Calculations on Zn3S2Cl2 [Cm] with r²SCAN yield a calculated band-gap energy of 2.9 eV.

With DD-r2SCANH with spin-orbit coupling, we obtain for Y2PoO2 [I4/mmm] a calculated band-gap energy of 1.4 eV.

With r2SCAN+rVV10, we obtain for perovskite BaZrS3 [Pnma] a calculated band-gap energy of 1.3 eV. Experiment gives BaZrS3 (Pnma) a band gap of 1.81 eV (distorted perovskite, ceramic, 300 K, photoluminescence).

With PBE, we obtain for AlB2-type magnesium diboride a calculated band-gap energy of 0.0 eV. As measured, it has a band gap of 0 eV (a metal, no gap).

Calculations on K2ZrTeO6 [Fm-3m] with r²SCAN yield a calculated band-gap energy of 3.1 eV.

Calculations on intermetallic BaPt5 [P6/mmm] with r²SCAN yield a calculated band-gap energy of 0.0 eV.

Calculations on intermetallic ErMgGa [P-62m] with r²SCAN (remark: 4f levels left out) yield a calculated band-gap energy of 0.0 eV.

With r2SCAN+rVV10, we obtain for intermetallic KRaBaPt [P3m1] a calculated band-gap energy of 0.0 eV.

With HSE06, we obtain for Sr2BiI (strontium bismuth iodide) [R-3m] a calculated band-gap energy of 1.6 eV.

Calculations on calcium amide (Ca(NH2)2) [I41/amd] with HSE06 yield a calculated band-gap energy of 4.2 eV.

Calculations on intermetallic RbAu4Sn5 [I-4] with r²SCAN yield a calculated band-gap energy of 0.0 eV.

With PBEsol, we obtain for sodium thioarsenate (Na3AsS4) [P-421c] a calculated band-gap energy of 1.4 eV.